{"formula": "AgMgGaSe3", "sg": "Cm", "xc": "r2SCAN+rVV10", "shear modulus [GPa]": 15, "elastic modulus (E) [GPa]": 42}
{"formula": "F1 O1 Pb1 Sb3 Se4", "sg": "#12", "xc": "HSE06+D3", "computed energy band gap [eV]": 1.21}
{"formula": "orthorhombic gadolinium scandium oxide", "xc": "DFT-r2SCAN", "cell volume per atom [Å3/atom]": 12.5, "observed": "volume 12.47 Å³/atom (diffraction)"}
{"formula": "Mo2 Nb1 O16 Y5", "sg": "#13", "xc": "DFT-PBEsol", "total magnetic moment per atom [μB per atom]": 0.00}
{"formula": "Cu4 Si1 Ti1", "sg": "#63", "case": "spin-orbit: if heavy", "xc": "phonons alone in r2SCAN, at 300 K", "intrinsic (phonon-limited) resistivity ρe-ph at T = 300 K (r²SCAN plus SOC correction, if any) [μΩ-cm]": 11.08, "electronic mean free path ℓ at T = 300 K from r²SCAN, with any spin–orbit coupling correction included [nm]": 13.5}
{"formula": "La2 Mg1 O4", "sg": "#57", "xc": "DFT-HSE06", "computed minimum direct energy gap [eV]": 5.19, "computed SOC-corrected band gap [eV]": 5.08}
{"formula": "Mg1 O5 Si2", "sg": "#67", "xc": "DFT-r2SCAN", "total magnetic moment per atom [μB per atom]": 0.00}
{"formula": "Be1 Mg1 Se2", "sg": "#122", "xc": "r2SCAN+rVV10, at 300 K with vibrations", "r2SCAN volume at 300 K including vibrational effects [Å3/atom]": 21.35}
{"formula": "MgAl2HfN4", "sg": "Pc", "xc": "HSEsol", "computed minimum direct energy gap [eV]": 5.29, "D_calc [g/cc]": 5.51, "E_hull (compound itself excluded from the hull) [meV/atom]": 128}
{"formula": "Bi3 Sb1 Te6", "sg": "#11", "xc": "r2SCAN+rVV10", "cell volume per atom [Å3/atom]": 35.6}
{"formula": "Be2 Te3 Zn1", "sg": "#44", "xc": "r2SCAN+rVV10", "D_calc [g/cc]": 5.34, "E_hull (compound itself excluded from the hull) [meV/atom]": 9, "atomisation energy per atom [eV/atom]": 3.30}
{"formula": "Ba1 Ni4 O8", "sg": "#164", "xc": "r2SCAN+U", "largest site-resolved magnetic moment [Bohr magnetons]": 1.63, "net magnetization [T]": 0.00, "E(lowest non-FM order) − E(FM) [meV per magnetic atom]": -4}
{"formula": "O2 Sn1 Zn1", "sg": "#12", "xc": "DFT-r2SCAN", "heat of formation [eV/atom]": -1.39}
{"formula": "GaO", "sg": "Imm2", "xc": "DFT-r2SCAN", "aa component of the lattice thermal conductivity tensor at 300 K (BTE with r2SCAN force constants) [W/(m K)]": 43.22, "phonon thermal conductivity along b at 300 K from r²SCAN Boltzmann transport calculations [W/(m K)]": 22.82, "lattice thermal conductivity along [001] at 300 K obtained by solving the BTE with r2SCAN force constants [W/(m K)]": 32.14, "phonon mean free path at 50% cumulative lattice thermal conductivity at 300 K (BTE, r2SCAN) [nm]": 75.7, "isotope-pure κph at T = 300 K, averaged over directions (BTE, r2SCAN) [W/(m K)]": 33.33, "four-phonon scattering rate of heat-carrying phonons normalized to their total rate at 300 K (Boltzmann equation, r2SCAN functional) [%]": 9.3}
{"formula": "KTlSe", "sg": "Pnma", "xc": "r2SCAN+rVV10", "heat of formation [eV/atom]": -0.88}
{"formula": "Fe7 O12 Ta1", "sg": "#1", "xc": "DFT-r2SCAN", "largest site-resolved magnetic moment [Bohr magnetons]": 3.76, "net magnetization [T]": 0.28, "E(lowest non-FM order) − E(FM) [meV per magnetic atom]": -204}